First-principles data

compound; space group; functional; formation energy from the elements [eV/atom]; measured
KCuCdSe2; I-4m2; r²SCAN; -0.77; -
Mn3SbTe2; P63/mmc; r²SCAN; -0.39; -
RbLiS; P4/nmm; r2SCAN+rVV10; -1.41; -
Li8PtO6; R-3; r²SCAN; -1.80; -
Ca2Ni3Si8; Amm2; r²SCAN; -0.41; -
YZrSb; I4/mmm; r²SCAN; -0.94; -
ScNbAl2; I4/mmm; r²SCAN; -0.40; -
Ag3F14; I4/m; GGA-PBE; -0.66; -
Li3Co2Ga4; P-3m1; r²SCAN; -0.22; -
CdSe; Cmcm; r2SCAN+rVV10; -0.55; CdSe (α (hexagonal), P63mc): formation enthalpy -136 kJ/mol (298 K)
Li4Ta2O7; I4/mmm; r²SCAN; -2.74; -
RbAgPd2F6; R32; r²SCAN; -1.71; -
Ca2AuN; Cmcm; GGA-PBE; -0.80; -
LiNi3H4; I4/mmm; r²SCAN; -0.14; -
Nb5Ni4P4; I4/m; GGA-PBE; -0.88; -
MnCo2H3; Cmmm; r²SCAN; -0.01; -
BaLaMnO4; I4mm; r²SCAN; -2.95; -
FeTi2MoO7; P-1; r2SCAN+U; -2.58; -
PBr6Cl11; R3; r2SCAN+D3; -0.33; -
CeOsGe; P4/nmm; r²SCAN; -0.54; -
NaBF4; I-42m; HSE; -3.09; NaBF4 (Cmcm): formation enthalpy -1843 kJ/mol (298 K, reaction calorimetry)
CaC2; P3121; r²SCAN; -0.13; CaC2 (α): formation enthalpy -62.76 kJ/mol (298 K)
elpasolite Cs2NaLuBr6; -; r2SCAN+rVV10; -2.08; -
RaAc2S4; Pnma; HSE; -2.36; -